crystal; symmetry; system; functional; volume per atom [Å^3/atom]; expt.
CdPb2SeTe2; P3m1; -; PBE; 41; -
WS3; P6/mmm, no. 191; -; GFN1-xTB (tight binding); 28; -
thortveitite-type Mg2As2O7; C2/m, no. 12; ε_[100] = +2%, uniaxial; PBE; 12; unstrained Mg2As2O7 (C2/m): volume 11.77 Å³/atom (diffraction)
wurtzite CdS; P63mc; -; TPSS; 26; volume 25.12 Å³/atom (diffraction)